Simulation summary

hexagonal MnNi3 in P63/mmc, #194 by MEAM (force field) -> average volume per atom 11 Å³/atom [expt.: MnNi3 (Pm-3m): volume = 11.60 Å³/atom (diffraction)]
monoclinic GaIn4BP6 in Cm, #8 by HSE -> average volume per atom 22 Å³/atom
cubic MgLaCdIn in F-43m, #216 by HSE -> average volume per atom 26 Å³/atom
hexagonal SnGe in P63/mmc, #194 by r²SCAN -> average volume per atom 29 Å³/atom
Ge2TeSeS5 in Cm by r²SCAN+rVV10 -> average volume per atom 22 Å³/atom
orthorhombic LaCoAl in Pbcm, #57 by GGA-PBEsol -> average volume per atom 19 Å³/atom
monoclinic Rb2Na2Pb4Sb3As in Cm, #8 by PET-MAD-S 1.6 (machine-learned potential) -> average volume per atom 35 Å³/atom
In2S2Se in C2/c by GGA-PBEsol -> average volume per atom 23 Å³/atom
orthorhombic TiIrSi in Pnma, #62 by HSE -> average volume per atom 14 Å³/atom
monoclinic Fe2Co3Sb4 in Cm, #8 by SevenNet-l3i5 (machine-learned potential) -> average volume per atom 17 Å³/atom
orthorhombic HfW2TiO8 in Immm, #71 by PET-OMat-S (machine-learned potential) (remark: doubtful: it relaxed to a cell whose proportions differ from the given one's by over 8%) -> average volume per atom 12 Å³/atom
Ru2BC3 in Fmm2 by LDA -> average volume per atom 9 Å³/atom